Relaxed structures from a DFT study of interstitial W in NbO2 (I41/a)

They can include metastable forms and reference structures, such as a clean host or a free molecule. Learned potentials proposed many of the starting structures, and made any amorphous part.

A periodic cell (Nb32O64W, charge +4), relaxed in r2SCAN with forces of up to 0.19 eV/Å left:
97
Lattice="-6.8629 -6.8629 -2.9952 -6.8629 6.8629 -2.9952 0 0 -11.981" pbc="T T T"
O -12.025 0.137 -16.419
Nb -8.697 -2.056 -14.997
O -10.62 -1.746 -14.929
O -10.076 1.586 -14.822
Nb -8.534 -5.02 -13.691
Nb -5.118 -1.608 -13.568
Nb -8.492 1.523 -13.617
Nb -5.131 5.046 -13.612
O -5.054 -3.585 -13.476
O -8.568 -0.409 -13.501
O -5.175 0.399 -13.471
O -5.155 3.023 -13.456
O -8.572 3.674 -13.533
O -12.184 0.474 -13.351
O -8.565 -3.059 -13.282
Nb -12.029 -1.61 -13.349
Nb -8.456 5.17 -12.289
Nb -5.193 -5.136 -12.186
Nb -1.867 -1.707 -12.111
O -7.168 -5.153 -11.992
O -6.506 -1.661 -11.977
O -10.531 -1.628 -11.98
O -7.176 1.703 -12.031
O -3.29 1.702 -12.04
O -9.896 1.771 -12.03
O -3.793 -1.607 -11.903
O -6.49 5.122 -11.942
Nb -8.449 -1.66 -11.781
Nb -5.225 1.711 -11.715
O -8.594 3.784 -10.751
O -5.068 -3.707 -10.699
Nb -12.041 -1.578 -10.592
O -1.596 -0.206 -10.585
O -12.211 0.507 -10.594
O -8.65 -3.189 -10.513
O -8.596 -0.177 -10.474
O -5.147 0.278 -10.417
O -5.058 3.175 -10.447
Nb -5.135 -1.772 -10.254
Nb -8.547 1.847 -10.309
O -10.176 1.635 -9.057
O -6.939 1.757 -9.08
W -6.858 -6.842 -8.996
O -6.999 -4.751 -9.024
Nb -4.875 -4.64 -8.967
Nb -8.743 -1.698 -9.044
O -6.741 -1.706 -8.96
O -10.705 -1.589 -8.972
O -3.017 1.621 -9.031
Nb -8.824 4.685 -9.019
O -6.7 4.785 -8.974
O -3.511 -1.568 -8.915
Nb -4.962 1.732 -8.807
Nb -5.15 -1.797 -7.674
Nb -8.534 1.834 -7.732
O -8.561 -0.192 -7.571
O -8.641 -3.176 -7.524
O -1.487 -0.465 -7.399
O -12.069 0.212 -7.432
O -5.127 0.215 -7.44
Nb -1.663 1.623 -7.413
O -5.054 3.255 -7.426
O -8.651 3.764 -7.278
O -5.115 -3.738 -7.233
Nb -8.455 -1.665 -6.268
O -9.911 1.633 -6.138
Nb -5.261 1.724 -6.128
O -7.193 -5.141 -6.038
O -10.488 -1.738 -5.973
O -6.537 -1.695 -5.956
O -7.209 1.707 -5.971
O -3.177 1.656 -5.981
O -6.526 5.162 -5.996
O -3.806 -1.742 -5.948
Nb -11.851 1.686 -5.834
Nb -8.488 5.141 -5.756
Nb -5.244 -5.155 -5.725
O -8.577 -3.047 -4.731
O -1.509 -0.46 -4.629
Nb -1.662 1.625 -4.63
O -8.626 -0.43 -4.484
O -5.164 0.345 -4.47
O -5.111 3.093 -4.473
O -8.676 3.59 -4.484
O -5.106 -3.681 -4.443
Nb -8.679 1.506 -4.449
Nb -8.565 -5.003 -4.321
Nb -5.19 -1.642 -4.34
Nb -5.181 5.086 -4.333
O -6.958 -5.068 -3.083
O -3.618 -1.54 -3.082
O -3.088 1.638 -3.057
O -7.099 1.67 -3.104
Nb -5.01 1.722 -2.982
O -6.686 -1.698 -2.942
O -6.682 5.049 -2.918
O -1.655 -0.169 -1.485

A periodic cell (Nb32O64W, charge +2), relaxed in r2SCAN with forces of up to 0.23 eV/Å left:
97
Lattice="-6.8629 -6.8629 -2.9952 -6.8629 6.8629 -2.9952 0 0 -11.981" pbc="T T T"
O -12.031 0.168 -16.489
Nb -8.693 -2.053 -14.977
O -7.039 1.741 -15.04
O -10.606 -1.719 -14.943
O -10.092 1.569 -14.873
Nb -8.555 -5.017 -13.687
Nb -5.124 5.004 -13.671
Nb -5.104 -1.495 -13.566
Nb -8.509 1.529 -13.634
O -5.053 -3.586 -13.486
O -8.554 -0.415 -13.484
O -5.159 0.429 -13.539
O -8.585 3.658 -13.525
Nb -12.032 -1.604 -13.366
O -8.594 -3.065 -13.251
O -12.185 0.48 -13.345
O -5.177 3.053 -13.267
Nb -8.452 5.166 -12.29
Nb -5.211 -5.138 -12.225
Nb -1.862 -1.707 -12.106
O -7.172 -5.159 -11.988
O -6.516 -1.677 -11.984
O -10.536 -1.617 -11.971
W -13.716 0.003 -11.983
O -9.892 1.742 -12.012
O -7.193 1.669 -12.011
O -3.298 1.657 -12.028
O -6.502 5.174 -11.954
O -3.802 -1.638 -11.9
Nb -8.451 -1.659 -11.765
Nb -5.248 1.67 -11.722
O -8.583 3.769 -10.752
O -5.069 -3.763 -10.696
Nb -12.063 -1.618 -10.59
O -1.647 -0.196 -10.572
O -12.215 0.473 -10.581
O -8.632 -3.175 -10.5
O -5.065 3.213 -10.463
O -8.567 -0.199 -10.447
O -5.159 0.18 -10.398
Nb -5.131 -1.83 -10.251
Nb -8.546 1.834 -10.294
O -10.195 1.613 -9.068
O -6.995 -4.764 -8.982
Nb -4.872 -4.67 -8.953
O -6.743 -1.75 -9.015
O -10.701 -1.603 -9.02
O -3.005 1.61 -8.955
Nb -4.954 1.712 -9.025
O -6.963 1.757 -8.96
Nb -8.835 4.677 -9.021
O -6.712 4.771 -8.992
Nb -8.752 -1.705 -8.949
O -3.512 -1.606 -8.907
Nb -5.16 -1.828 -7.681
Nb -8.575 1.837 -7.725
O -8.548 -0.174 -7.576
O -8.642 -3.206 -7.511
O -5.139 0.205 -7.527
O -5.075 3.181 -7.475
O -1.492 -0.466 -7.394
O -12.06 0.203 -7.403
Nb -1.643 1.625 -7.385
O -8.638 3.769 -7.279
O -5.125 -3.762 -7.223
Nb -8.459 -1.663 -6.252
Nb -5.256 1.665 -6.21
O -9.904 1.644 -6.075
O -7.204 -5.168 -6.02
O -6.514 -1.662 -5.963
O -3.815 -1.735 -5.963
O -3.17 1.624 -6.004
O -7.191 1.683 -5.991
O -6.535 5.166 -5.987
O -10.409 -1.651 -5.947
Nb -11.844 1.714 -5.869
Nb -8.495 5.144 -5.75
Nb -5.255 -5.159 -5.685
O -8.529 -3.047 -4.708
O -5.113 3.072 -4.724
O -1.521 -0.473 -4.629
Nb -1.674 1.61 -4.608
O -5.121 -3.65 -4.45
O -5.152 0.422 -4.492
O -8.653 3.593 -4.488
O -8.548 -0.422 -4.435
Nb -8.603 1.502 -4.409
Nb -8.582 -4.997 -4.303
Nb -5.198 -1.522 -4.341
Nb -5.152 5.024 -4.288
O -6.977 -5.064 -3.052
O -3.615 -1.562 -3.102
O -3.101 1.726 -3.032
Nb -5.014 2.06 -2.998
O -6.667 -1.734 -2.935
O -6.729 5.071 -2.941
O -1.675 -0.161 -1.486

A periodic cell (Nb32O64W), relaxed in r2SCAN with forces of up to 0.10 eV/Å left:
97
Lattice="-6.8629 -6.8629 -2.9952 -6.8629 6.8629 -2.9952 0 0 -11.981" pbc="T T T"
Nb -12.073 -1.603 -16.582
O -12.249 0.504 -16.57
Nb -8.774 -1.684 -15.084
O -6.997 -4.759 -15.011
O -10.23 1.585 -15.041
Nb -8.835 4.668 -15
O -6.76 -1.752 -14.915
O -10.716 -1.603 -14.937
Nb -5.164 -1.838 -13.66
Nb -8.595 1.837 -13.72
O -8.54 -0.19 -13.593
O -8.646 -3.144 -13.527
O -5.179 0.175 -13.49
O -5.086 3.21 -13.463
O -12.123 0.202 -13.378
O -8.666 3.755 -13.252
O -5.135 -3.771 -13.206
Nb -8.472 -1.643 -12.269
Nb -5.29 1.68 -12.178
O -9.939 1.626 -12.082
O -7.238 -5.144 -12.023
O -10.429 -1.631 -11.953
W -0.015 0.006 -11.982
O -3.237 1.583 -11.987
O -7.235 1.674 -11.981
O -6.552 5.152 -11.971
O -6.541 -1.668 -11.943
O -3.826 -1.732 -11.928
Nb -11.875 1.71 -11.853
Nb -5.302 -5.169 -11.669
Nb -8.502 5.155 -11.748
O -8.564 -3.038 -10.738
O -5.159 3.073 -10.682
O -1.536 -0.465 -10.605
Nb -1.712 1.649 -10.647
O -8.583 -0.425 -10.455
O -12.053 0.161 -10.497
O -8.692 3.601 -10.474
O -5.143 -3.662 -10.445
O -5.186 0.418 -10.441
Nb -8.634 1.522 -10.401
Nb -8.618 -4.986 -10.312
Nb -5.209 -1.522 -10.324
Nb -5.184 5.017 -10.255
O -7.005 -5.048 -9.076
O -3.63 -1.564 -9.081
O -7.077 1.766 -9.064
Nb -8.707 -2.043 -9.025
O -3.137 1.757 -9.043
O -6.681 -1.752 -8.909
O -10.621 -1.742 -8.931
O -10.129 1.578 -8.892
Nb -5.051 2.056 -8.948
O -6.754 5.061 -8.898
Nb -8.574 -5.004 -7.718
Nb -5.141 5 -7.661
Nb -5.125 -1.508 -7.572
Nb -8.55 1.536 -7.65
O -5.067 -3.587 -7.499
O -8.574 -0.404 -7.531
O -1.707 -0.148 -7.476
O -5.176 0.439 -7.518
O -8.615 3.676 -7.528
O -12.222 0.478 -7.368
O -8.599 -3.059 -7.292
Nb -12.046 -1.634 -7.327
O -5.195 3.052 -7.235
Nb -8.457 5.183 -6.303
Nb -5.257 -5.141 -6.225
Nb -1.884 -1.696 -6.12
O -7.207 -5.138 -6.001
O -6.524 -1.66 -5.992
O -10.523 -1.57 -5.985
O -3.329 1.645 -6.021
O -9.932 1.747 -6.046
O -7.217 1.683 -6.031
O -6.52 5.158 -5.95
O -3.82 -1.613 -5.892
Nb -8.468 -1.667 -5.795
Nb -5.286 1.657 -5.704
O -8.624 3.785 -4.767
O -5.091 -3.742 -4.721
O -1.635 -0.188 -4.595
O -8.672 -3.196 -4.51
O -8.581 -0.162 -4.484
O -5.218 0.203 -4.381
O -5.112 3.158 -4.447
Nb -5.163 -1.824 -4.253
Nb -8.594 1.852 -4.314
O -6.999 1.765 -3.059
Nb -4.923 -4.654 -2.973
O -3.043 1.617 -3.036
O -6.76 4.772 -2.962
O -3.528 -1.572 -2.933
Nb -4.984 1.698 -2.89
O -1.509 -0.491 -1.403
Nb -1.686 1.616 -1.39

A periodic cell (Nb32O64W, charge +1, atomic moments summing to 0.9 μB), relaxed in r2SCAN with forces of up to 0.11 eV/Å left:
97
Lattice="-6.8629 -6.8629 -2.9952 -6.8629 6.8629 -2.9952 0 0 -11.981" pbc="T T T"
Nb -12.072 -1.6 -16.574
O -12.245 0.497 -16.572
Nb -8.772 -1.689 -15.094
O -7.006 -4.761 -15.008
O -10.225 1.599 -15.04
Nb -8.845 4.67 -15
O -6.766 -1.752 -14.91
O -10.716 -1.599 -14.938
Nb -5.169 -1.839 -13.66
Nb -8.589 1.832 -13.718
O -8.541 -0.197 -13.592
O -8.656 -3.148 -13.523
O -5.16 0.174 -13.486
O -5.084 3.219 -13.452
O -12.114 0.206 -13.383
O -8.663 3.755 -13.257
O -5.136 -3.773 -13.208
Nb -8.479 -1.647 -12.266
Nb -5.293 1.681 -12.178
O -9.936 1.626 -12.083
O -7.235 -5.145 -12.022
W -0.015 0.006 -11.982
O -3.223 1.604 -11.985
O -7.231 1.677 -11.983
O -6.555 5.164 -11.971
O -6.545 -1.67 -11.943
O -3.829 -1.738 -11.928
O -10.432 -1.633 -11.949
Nb -11.873 1.712 -11.849
Nb -5.295 -5.162 -11.666
Nb -8.509 5.152 -11.749
O -8.565 -3.041 -10.736
O -5.156 3.073 -10.681
O -1.538 -0.46 -10.609
Nb -1.705 1.646 -10.632
O -8.573 -0.422 -10.457
O -12.052 0.164 -10.493
O -8.69 3.597 -10.481
O -5.143 -3.659 -10.44
O -5.187 0.416 -10.443
Nb -8.637 1.52 -10.403
Nb -8.614 -4.99 -10.31
Nb -5.219 -1.517 -10.327
Nb -5.187 5.022 -10.258
O -7.002 -5.053 -9.074
O -3.637 -1.562 -9.086
O -7.076 1.759 -9.062
Nb -8.711 -2.047 -9.022
O -3.137 1.746 -9.037
Nb -5.047 2.06 -8.951
O -10.622 -1.732 -8.937
O -6.683 -1.745 -8.911
O -10.122 1.577 -8.888
O -6.757 5.066 -8.9
Nb -8.571 -5.008 -7.715
Nb -5.145 5.003 -7.663
Nb -5.122 -1.506 -7.571
Nb -8.54 1.531 -7.646
O -5.07 -3.583 -7.492
O -8.573 -0.402 -7.53
O -1.708 -0.151 -7.48
O -5.186 0.436 -7.517
O -8.615 3.673 -7.532
O -12.219 0.473 -7.364
O -8.602 -3.06 -7.293
Nb -12.053 -1.632 -7.341
O -5.194 3.054 -7.238
Nb -8.463 5.176 -6.307
Nb -5.25 -5.138 -6.225
Nb -1.886 -1.699 -6.124
O -7.203 -5.15 -6.002
O -6.528 -1.664 -5.99
O -10.537 -1.592 -5.988
O -3.326 1.647 -6.024
O -7.214 1.684 -6.03
O -9.929 1.753 -6.045
O -6.523 5.159 -5.951
O -3.823 -1.613 -5.891
Nb -8.465 -1.667 -5.796
Nb -5.279 1.66 -5.708
O -8.623 3.787 -4.765
O -5.094 -3.742 -4.716
O -1.644 -0.193 -4.591
O -8.674 -3.205 -4.521
O -8.6 -0.161 -4.487
O -5.103 3.162 -4.451
O -5.217 0.21 -4.381
Nb -5.17 -1.819 -4.255
Nb -8.589 1.853 -4.314
O -6.993 1.766 -3.064
Nb -4.913 -4.656 -2.972
O -3.043 1.613 -3.035
O -6.751 4.774 -2.965
O -3.534 -1.585 -2.934
Nb -4.987 1.703 -2.879
O -1.513 -0.484 -1.401
Nb -1.686 1.614 -1.398

A periodic cell (Nb32O64W, charge +3, atomic moments summing to 0.9 μB), relaxed in r2SCAN with forces of up to 0.11 eV/Å left:
97
Lattice="-6.8629 -6.8629 -2.9952 -6.8629 6.8629 -2.9952 0 0 -11.981" pbc="T T T"
O -12.021 0.151 -16.441
Nb -8.689 -2.056 -15.01
O -10.609 -1.737 -14.925
O -6.705 5.075 -14.897
O -10.087 1.581 -14.85
Nb -8.539 -5.02 -13.704
Nb -5.102 -1.546 -13.56
Nb -8.499 1.519 -13.631
Nb -5.127 5.026 -13.632
O -5.046 -3.584 -13.484
O -8.555 -0.409 -13.521
O -5.169 0.416 -13.503
O -8.573 3.676 -13.532
O -12.186 0.464 -13.35
O -8.582 -3.066 -13.288
Nb -12.034 -1.624 -13.347
O -5.159 3.047 -13.3
Nb -8.45 5.166 -12.297
Nb -5.206 -5.131 -12.201
Nb -1.869 -1.704 -12.115
O -7.173 -5.16 -11.996
O -6.504 -1.668 -11.981
O -10.531 -1.626 -11.981
O -7.18 1.688 -12.026
O -3.294 1.66 -12.027
O -9.897 1.769 -12.039
O -3.798 -1.615 -11.883
O -6.496 5.147 -11.944
Nb -8.44 -1.672 -11.79
Nb -5.241 1.677 -11.704
O -8.597 3.785 -10.753
O -5.074 -3.728 -10.699
Nb -12.043 -1.592 -10.576
O -1.614 -0.206 -10.581
O -12.209 0.497 -10.589
O -8.654 -3.215 -10.522
O -8.607 -0.164 -10.486
O -5.178 0.235 -10.387
O -5.067 3.168 -10.447
Nb -5.153 -1.799 -10.251
Nb -8.551 1.848 -10.309
Nb -8.738 -1.699 -9.115
O -10.186 1.621 -9.053
O -6.954 1.754 -9.062
W -6.855 -6.852 -8.988
O -7.001 -4.761 -9.021
Nb -4.876 -4.654 -8.963
O -10.695 -1.604 -8.953
O -3.016 1.606 -9.03
Nb -8.825 4.672 -9.013
O -6.702 4.779 -8.962
O -6.747 -1.731 -8.909
O -3.518 -1.591 -8.927
Nb -4.965 1.715 -8.838
Nb -5.148 -1.823 -7.667
Nb -8.551 1.827 -7.725
O -8.551 -0.209 -7.584
O -8.639 -3.157 -7.524
O -5.104 0.189 -7.467
O -1.492 -0.479 -7.391
O -12.077 0.207 -7.422
Nb -1.66 1.608 -7.411
O -5.053 3.234 -7.441
O -8.634 3.755 -7.274
O -5.112 -3.761 -7.225
Nb -8.451 -1.659 -6.273
Nb -5.27 1.696 -6.158
O -9.913 1.626 -6.11
O -7.2 -5.143 -6.034
O -10.451 -1.671 -5.967
O -6.53 -1.677 -5.953
O -3.172 1.641 -5.992
O -7.205 1.679 -5.987
O -6.527 5.167 -5.985
O -3.804 -1.75 -5.939
Nb -11.85 1.697 -5.846
Nb -8.492 5.141 -5.757
Nb -5.254 -5.148 -5.69
O -8.568 -3.048 -4.744
O -1.513 -0.452 -4.622
Nb -1.663 1.634 -4.628
O -5.121 3.086 -4.627
O -8.579 -0.43 -4.481
O -5.157 0.388 -4.453
O -8.665 3.59 -4.49
O -5.112 -3.665 -4.441
Nb -8.638 1.513 -4.425
Nb -8.576 -5.001 -4.321
Nb -5.195 -1.559 -4.337
Nb -5.17 5.056 -4.3
O -6.966 -5.068 -3.087
O -3.614 -1.554 -3.095
O -7.066 1.726 -3.09
O -3.095 1.697 -3.057
Nb -5.014 1.931 -2.965
O -6.669 -1.732 -2.929
O -1.664 -0.164 -1.487

A periodic cell (Nb32O64W, charge +4), relaxed in HSE06 with forces of up to 0.20 eV/Å left:
97
Lattice="-6.8629 -6.8629 -2.9952 -6.8629 6.8629 -2.9952 0 0 -11.981" pbc="T T T"
O -11.989 0.171 -16.432
Nb -8.72 -2.089 -14.994
O -7.086 1.671 -15.028
O -10.607 -1.773 -14.935
O -10.098 1.635 -14.902
Nb -8.568 -5.008 -13.716
Nb -5.134 5.062 -13.651
Nb -5.15 -1.601 -13.623
Nb -8.541 1.484 -13.648
O -5.116 -3.604 -13.452
O -8.589 -0.384 -13.501
O -5.172 0.389 -13.495
O -5.131 3.03 -13.508
O -8.538 3.761 -13.501
O -12.186 0.436 -13.367
O -8.578 -3.063 -13.299
Nb -12.035 -1.626 -13.336
Nb -8.439 5.173 -12.268
Nb -5.273 -5.125 -12.19
Nb -1.89 -1.702 -12.139
O -7.178 -5.159 -11.985
O -10.556 -1.667 -11.981
O -6.526 -1.656 -11.964
O -3.782 -1.637 -11.963
W -13.702 0.009 -11.983
O -7.158 1.711 -12.044
O -3.306 1.692 -12.032
O -9.93 1.827 -12.017
O -6.48 5.134 -11.96
Nb -8.417 -1.675 -11.772
Nb -5.269 1.695 -11.739
O -5.083 -3.711 -10.695
O -8.581 3.794 -10.706
Nb -12.029 -1.595 -10.612
O -1.608 -0.26 -10.559
O -12.208 0.491 -10.589
O -8.627 -3.203 -10.517
O -8.619 -0.159 -10.49
O -5.114 3.111 -10.487
O -5.165 0.324 -10.44
Nb -5.129 -1.78 -10.263
Nb -8.552 1.854 -10.266
Nb -8.723 -1.688 -9.163
O -10.201 1.644 -9.054
O -7.011 -4.77 -9.021
Nb -4.878 -4.621 -8.981
O -6.718 -1.7 -8.963
O -10.675 -1.625 -8.984
O -3.054 1.643 -8.995
O -6.98 1.748 -9.003
Nb -8.813 4.67 -8.99
O -6.678 4.79 -8.976
O -3.498 -1.587 -8.942
Nb -4.981 1.723 -8.756
Nb -5.135 -1.803 -7.708
Nb -8.581 1.827 -7.712
Nb -8.511 -5.212 -7.64
O -8.591 -3.092 -7.489
O -8.574 -0.259 -7.534
O -12.057 0.258 -7.451
O -1.479 -0.446 -7.385
O -5.097 0.213 -7.447
Nb -1.684 1.624 -7.377
O -5.081 3.234 -7.428
O -5.12 -3.742 -7.268
O -8.622 3.757 -7.275
Nb -8.409 -1.649 -6.232
O -9.962 1.67 -6.054
Nb -5.295 1.714 -6.131
O -7.182 -5.133 -6.031
O -3.768 -1.784 -5.953
O -10.494 -1.713 -5.991
O -6.536 -1.688 -5.956
O -7.175 1.684 -5.988
O -3.153 1.691 -5.97
O -6.509 5.169 -5.98
Nb -11.86 1.703 -5.828
Nb -5.261 -5.157 -5.747
Nb -8.434 5.133 -5.746
O -8.604 -3.046 -4.721
O -1.499 -0.414 -4.617
O -5.137 -3.712 -4.491
O -8.594 -0.421 -4.539
O -8.595 3.615 -4.494
O -5.138 0.325 -4.44
Nb -8.61 1.5 -4.351
O -5.122 3.09 -4.434
Nb -8.573 -4.999 -4.281
Nb -5.162 -1.643 -4.32
Nb -5.146 5.098 -4.324
O -6.975 -5.082 -3.062
O -3.093 1.662 -3.059
O -6.683 -1.743 -2.979
O -3.626 -1.623 -3.025
Nb -4.969 1.737 -2.993
O -6.646 5.104 -2.97
O -1.684 -0.186 -1.483

A periodic cell (Nb32O64W, charge +2), relaxed in HSE06 with forces of up to 0.16 eV/Å left:
97
Lattice="-6.8629 -6.8629 -2.9952 -6.8629 6.8629 -2.9952 0 0 -11.981" pbc="T T T"
O -11.997 0.183 -16.484
O -6.994 -5.076 -15.011
Nb -8.708 -2.066 -14.98
O -7.049 1.743 -15.002
O -10.581 -1.743 -14.927
O -10.081 1.612 -14.914
Nb -8.57 -4.999 -13.705
Nb -5.122 4.996 -13.708
Nb -5.125 -1.487 -13.623
Nb -8.527 1.531 -13.639
O -5.107 -3.62 -13.469
O -5.165 0.4 -13.517
O -8.56 3.705 -13.485
O -8.563 -0.391 -13.444
O -8.579 -3.045 -13.262
Nb -12.041 -1.622 -13.338
O -12.192 0.447 -13.349
O -5.151 3.051 -13.288
Nb -8.431 5.17 -12.278
Nb -5.254 -5.134 -12.23
Nb -1.859 -1.701 -12.124
O -7.17 -5.152 -11.988
O -10.558 -1.654 -11.959
O -6.535 -1.673 -11.974
O -3.773 -1.672 -11.955
W -13.716 0.004 -11.983
O -7.182 1.68 -11.999
O -3.307 1.667 -12.005
O -9.927 1.781 -12.006
O -6.508 5.166 -11.961
Nb -8.41 -1.651 -11.767
Nb -5.262 1.675 -11.723
O -5.072 -3.764 -10.693
O -8.581 3.773 -10.715
Nb -12.049 -1.637 -10.602
O -12.22 0.446 -10.582
O -8.593 -3.129 -10.524
O -8.582 -0.232 -10.469
O -1.645 -0.234 -10.542
O -5.106 3.202 -10.477
O -5.153 0.184 -10.417
Nb -5.111 -1.832 -10.25
Nb -8.562 1.838 -10.268
O -10.212 1.624 -9.055
Nb -4.972 1.704 -9.062
O -7.007 -4.777 -8.996
Nb -4.881 -4.655 -8.973
O -10.669 -1.651 -9.026
O -6.716 -1.745 -9.017
O -6.991 1.752 -8.958
Nb -8.826 4.662 -9.002
O -6.699 4.784 -8.979
Nb -8.735 -1.697 -8.912
O -3.495 -1.617 -8.92
O -3.037 1.658 -8.949
Nb -5.145 -1.831 -7.706
Nb -8.596 1.838 -7.724
O -8.553 -0.178 -7.557
O -8.601 -3.195 -7.498
O -5.125 0.238 -7.505
O -5.114 3.136 -7.451
O -1.487 -0.439 -7.393
O -12.062 0.24 -7.432
Nb -1.658 1.644 -7.373
O -5.126 -3.767 -7.26
O -8.634 3.771 -7.282
Nb -8.445 -1.668 -6.252
Nb -5.297 1.658 -6.207
O -7.198 -5.159 -6.013
O -3.78 -1.775 -5.968
O -10.399 -1.661 -5.97
O -6.525 -1.673 -5.976
O -9.933 1.679 -6.019
O -7.171 1.68 -6.001
O -3.148 1.661 -6.016
O -6.536 5.159 -5.987
Nb -11.847 1.708 -5.851
Nb -5.275 -5.163 -5.697
Nb -8.452 5.141 -5.744
O -8.556 -3.044 -4.686
O -5.128 3.052 -4.713
O -1.515 -0.44 -4.625
Nb -1.666 1.629 -4.637
O -5.147 -3.698 -4.489
O -8.542 -0.393 -4.457
O -5.143 0.398 -4.53
O -8.6 3.627 -4.506
Nb -8.582 1.494 -4.352
Nb -8.585 -4.989 -4.267
Nb -5.18 -1.524 -4.336
Nb -5.137 5.006 -4.27
O -3.625 -1.605 -3.061
O -6.658 -1.736 -2.973
O -3.126 1.749 -3.047
Nb -4.998 2.073 -2.995
O -6.713 5.082 -2.963
O -1.709 -0.177 -1.491

A periodic cell (Nb32O64W, charge +1, net moment 1 μB), relaxed in HSE06 with forces of up to 0.13 eV/Å left:
97
Lattice="-6.8629 -6.8629 -2.9952 -6.8629 6.8629 -2.9952 0 0 -11.981" pbc="T T T"
Nb -12.059 -1.62 -16.61
O -12.253 0.477 -16.578
Nb -8.763 -1.677 -15.153
O -6.999 -4.773 -15.009
O -10.681 -1.633 -14.967
O -10.239 1.616 -15.03
O -7.019 1.743 -14.995
Nb -8.839 4.658 -14.982
Nb -5.163 -1.838 -13.702
Nb -8.619 1.827 -13.715
O -8.556 -0.246 -13.555
O -8.604 -3.079 -13.497
O -5.134 0.171 -13.475
O -5.118 3.207 -13.452
O -12.103 0.254 -13.419
O -8.664 3.749 -13.26
O -5.137 -3.769 -13.25
Nb -8.459 -1.638 -12.232
Nb -5.323 1.683 -12.186
O -7.227 -5.129 -12.015
O -10.422 -1.648 -11.961
W -0.015 0.005 -11.982
O -3.209 1.645 -11.983
O -9.965 1.655 -12.02
O -7.219 1.671 -12.001
O -6.554 5.162 -11.97
O -3.801 -1.781 -11.938
O -6.554 -1.679 -11.945
Nb -11.879 1.709 -11.82
Nb -5.314 -5.163 -11.694
Nb -8.458 5.147 -11.748
O -8.574 -3.037 -10.705
Nb -1.702 1.674 -10.658
O -5.166 3.069 -10.67
O -1.527 -0.432 -10.606
O -5.173 -3.722 -10.475
O -8.56 -0.403 -10.485
O -12.023 0.179 -10.487
O -5.176 0.384 -10.456
O -8.634 3.621 -10.495
Nb -8.615 -4.987 -10.272
Nb -5.194 -1.502 -10.317
Nb -8.609 1.516 -10.346
Nb -5.161 5.016 -10.252
O -7.022 -5.076 -9.033
Nb -8.731 -2.066 -9.007
O -6.675 -1.746 -8.955
O -3.646 -1.609 -9.038
O -7.084 1.76 -9.018
O -3.164 1.78 -9.028
Nb -5.028 2.08 -8.967
O -10.595 -1.766 -8.946
O -10.113 1.623 -8.936
O -6.737 5.09 -8.94
Nb -8.597 -5.003 -7.721
Nb -8.565 1.515 -7.656
Nb -5.144 5 -7.701
Nb -5.15 -1.502 -7.627
O -5.125 -3.607 -7.478
O -8.583 -0.37 -7.517
O -1.735 -0.165 -7.487
O -5.198 0.416 -7.488
O -8.586 3.736 -7.498
O -12.23 0.446 -7.368
O -8.593 -3.055 -7.303
Nb -12.057 -1.66 -7.316
O -5.184 3.051 -7.268
Nb -8.445 5.177 -6.279
Nb -5.301 -5.133 -6.225
Nb -1.879 -1.695 -6.153
O -7.205 -5.148 -6.003
O -6.54 -1.658 -5.973
O -10.551 -1.632 -5.99
O -3.793 -1.641 -5.953
O -7.204 1.693 -6.029
O -3.336 1.662 -6.012
O -9.958 1.795 -6.035
O -6.532 5.143 -5.959
Nb -8.436 -1.67 -5.787
Nb -5.3 1.652 -5.741
O -5.094 -3.735 -4.714
O -8.621 3.783 -4.724
O -1.656 -0.24 -4.555
O -8.641 -3.193 -4.521
O -8.625 -0.157 -4.498
O -5.155 3.092 -4.477
O -5.203 0.26 -4.418
Nb -5.14 -1.814 -4.258
Nb -8.596 1.852 -4.272
Nb -4.92 -4.644 -2.991
O -6.74 -1.73 -2.979
O -3.078 1.647 -3.006
O -6.759 4.785 -2.964
O -3.52 -1.602 -2.943
Nb -4.996 1.691 -2.821
O -1.504 -0.463 -1.395
Nb -1.7 1.634 -1.363
